Simulation summary

monoclinic Bi₂HfO₄S in P2₁/c, monoclinic / HSE06 with spin-orbit coupling / E_g (HSE06+SOC): 1.53 eV / VB-edge spin splitting Δ_v from HSE06: 0.000 meV / VBM k-linear spin-splitting strength (HSE06+SOC): 0.00 eV Å / Rashba character of the spin texture around the valence band maximum in HSE06: 0.00 % / CB-edge spin splitting Δ_c from HSE06: 0.000 meV / HSE06 linear spin-splitting constant α_CBM: 0.00 eV Å
orthorhombic Bi₂O₂(TeO₃) in Cmc2₁, orthorhombic / HSE06 with spin-orbit coupling / E_g (HSE06+SOC): 3.02 eV / VB-edge spin splitting Δ_v from HSE06: 9 meV / VBM k-linear spin-splitting strength (HSE06+SOC): 0.14 eV Å / Rashba character of the spin texture around the valence band maximum in HSE06: 70 % / proportion of spin along one axis at the top of the valence band (HSE06 functional): 96 % / overall weight of one spin axis in the VB-edge spin texture with the HSE06 hybrid functional: 96 % [lab value: Bi2O2(TeO3) (Aem2): band gap = 3.21 eV]
rhombohedral CsPbH₃ in R3m, rhombohedral / HSE06 with spin-orbit coupling / E_g (HSE06+SOC): 1.92 eV / VB-edge spin splitting Δ_v from HSE06: 273 meV / VBM k-linear spin-splitting strength (HSE06+SOC): 1.78 eV Å / Rashba character of the spin texture around the valence band maximum in HSE06: 100 % / proportion of spin along one axis at the top of the valence band (HSE06 functional): 50 % / overall weight of one spin axis in the VB-edge spin texture with the HSE06 hybrid functional: 50 %
K4Pd2TeSe2S in Pmm2 / HSE06 with spin-orbit coupling / E_g (HSE06+SOC): 1.21 eV / VB-edge spin splitting Δ_v from HSE06: 222 meV / CB-edge spin splitting Δ_c from HSE06: 17 meV / ΔE_valley (VBM, HSE06): 0.000 meV / E_g^dir − E_g (HSE06+SOC): 0.86 eV
monoclinic Bi₂(CO₃)₃ in Cm, monoclinic / HSE06 with spin-orbit coupling / E_g (HSE06+SOC): 3.71 eV / VB-edge spin splitting Δ_v from HSE06: 3 meV / CB-edge spin splitting Δ_c from HSE06: 45 meV / HSE06 linear spin-splitting constant α_CBM: 0.31 eV Å / relative weight of the Rashba component in the HSE06 conduction-band-edge spin texture: 42 % / single-axis share of the spin texture at the conduction band minimum in HSE06: 73 %
CsBi(CO3)2 in P21 / HSE06 with spin-orbit coupling / E_g (HSE06+SOC): 4.64 eV / VB-edge spin splitting Δ_v from HSE06: 5 meV / VBM k-linear spin-splitting strength (HSE06+SOC): 0.03 eV Å / Rashba character of the spin texture around the valence band maximum in HSE06: 0.00 % / CB-edge spin splitting Δ_c from HSE06: 543 meV / HSE06 linear spin-splitting constant α_CBM: 1.78 eV Å
Sr3Ca2Hf4O13 in Cmc21 / HSE06 with spin-orbit coupling / E_g (HSE06+SOC): 5.88 eV / VB-edge spin splitting Δ_v from HSE06: 15 meV / VBM k-linear spin-splitting strength (HSE06+SOC): 0.19 eV Å / Rashba character of the spin texture around the valence band maximum in HSE06: 52 % / proportion of spin along one axis at the top of the valence band (HSE06 functional): 100 % / overall weight of one spin axis in the VB-edge spin texture with the HSE06 hybrid functional: 98 %